1. ZnBeSi₂As₄ (P1): r²SCAN formation energy -0.3 eV/atom
2. C₁₆H₁₁BrO (P2₁/c): r2SCAN+D3(BJ) (remark: doubtful: the cell isn't fully relaxed) calculated band gap 2.0 eV
3. HgCo₂RhSc₄ (R-3m): r²SCAN density of states within about 0.2 eV of the Fermi level 0.662 states/eV per atom, spin polarisation near the Fermi level -10.35 %, largest spin moment on one atom 1.615 μB
4. CaAs₄ (P2₁/c): vdW-DF3-opt1 volume 27 Å³/atom
5. LiPtLa₂ (Pmc2₁), on the lattice of La2PtPd: r²SCAN density of states within about 0.2 eV of the Fermi level 0.929 states/eV per atom
6. AlAg₂ (Pmmn), -1% biaxial strain in the (001) plane: PET-OMat-S (machine-learned potential) volume 17 Å³/atom
7. Sc2Au2Ag3 (C2/m), on the lattice of Sc2Au2Zn3: r²SCAN density of states within about 0.2 eV of the Fermi level 0.660 states/eV per atom
8. carbon dioxide phase III, at 2 GPa: rev-vdW-DF2 volume 12 Å³/atom [observed: CO2 (Pa-3) at ambient pressure: volume 14.82 Å³/atom (150 K, diffraction)]
9. infinite-layer CuSrO₂, at 8 GPa: SevenNet-l3i5 (machine-learned potential) volume 13 Å³/atom
10. BaSrTi2O6 (P4mm): GGA-PBEsol calculated band gap 1.8 eV [observed: Ba0.5Sr0.5TiO3 (alloy, Pm-3m): optical gap 3.05 eV (film, spin-coated at 5500 rpm on Si, annealed at 850 C, Tauc plot from reflectance)]
11. PtMoSe₂Te₂ (P-3m1): LDA (remark: doubtful: it includes the strain energy of another functional's geometry) formation energy -0.2 eV/atom
12. Al₂Cu₃RhTi₂ (P3m1): HSE06 volume 14 Å³/atom